DFT results

At the PET-OMat-S (machine-learned potential) level, RbPbSbCl6 (P312) shows an isotropic shear modulus μ (Hill approximation) of 4.15 GPa, a Hill Young's modulus EH of 11.07 GPa, an elastic stiffness constant C11 of 22.49 GPa, an elastic stiffness constant C12 of 14.14 GPa, an elastic stiffness constant C13 of 7.59 GPa and an elastic stiffness constant C33 of 10.23 GPa.
According to PBEsol, wurtzite CdTe (P63mc) (+3% biaxial strain in the (11-20) plane) has a theoretical Eg^dir of 0.387 eV. Experiment gives CdTe (P63mc) a band gap of 1.47 eV (film, UV-Vis absorption).
At the r2SCAN level, cesium gallium selenide (CsGaSe2) (C2/c) shows a lowest zone-center optical phonon frequency (negative if imaginary) of 26.29 cm^-1, a direction-averaged optical dielectric constant of 3.987 and a static refractive index n(0) averaged over directions of 1.997.
At the PBEsol level, the La-Fe-Co compound LaFeCo2 (R-3m) shows a polycrystalline P-wave velocity of 4.575 km s⁻¹, a vt (polycrystal) of 2.334 km s⁻¹ and a ΘD (elastic) of 303.3 K.